DFT results

| Crystal | System | Functional | Volume [Å³/atom] | experiment |
|---|---|---|---|---|
| hexagonal lanthana | at 2 GPa | vdW-DF-cx | 15.9 | La2O3 (Ia-3) at ambient pressure: volume 18.62 Å³/atom (diffraction) |